DFT-HSE06 predicts that AgZn<sub>2</sub>RhO<sub>4</sub> [P-3m1, trigonal] has a V/N of 12.4 Å3/atom.
DFT-r2SCAN predicts that RbTi<sub>5</sub>O<sub>8</sub> [Cm, monoclinic] (remark: the magnetic order is undecided) has a highest magnetic moment on any atom of 0.65 Bohr magnetons, a saturation magnetization of 0.13 T, a magnitude of the spin polarisation P at the Fermi energy of 97 % and a magnetic energy difference ΔE = E<sub>other</sub> − E<sub>FM</sub> (lowest-energy other order) of 0.0 meV per magnetic atom.
r²SCAN+rVV10 gives ordered K<sub>0.5</sub>Na<sub>0.5</sub>AlTeS [P42<sub>1</sub>2, tetragonal] a total magnetic moment per atom of 0.00 μ_B/atom.
DFT-r2SCAN predicts that Mn<sub>5</sub>Si<sub>3</sub>C [P6<sub>3</sub>/mcm, hexagonal] has a shear modulus of elasticity of 104 GPa and a modulus of elasticity in tension of 257 GPa.
the study of a defect (r²SCAN, against HSE06's band edges) predicts that Si on P's site in InAl3P4 [I-42m] has a defect formation enthalpy at mid-gap E<sub>F</sub> under the growth conditions most favourable to the defect of 1.63 eV.
r²SCAN+rVV10 gives cristobalite-type BAsO<sub>4</sub> a bulk elastic modulus of 60 GPa. In the lab, it shows a bulk modulus of 49 GPa (powder, high-pressure X-ray diffraction).
DFT-r2SCAN predicts that KB<sub>9</sub>As<sub>2</sub>P<sub>8</sub> [C222, orthorhombic] has a total magnetic moment per atom of 0.00 μ_B/atom.
RPBE predicts that Hf<sub>6</sub>IrGa<sub>2</sub> [P-62m, hexagonal] (remark: −3.04 eV on another face) has a RPBE ΔE<sub>ads</sub>(*O) of -3.49 eV.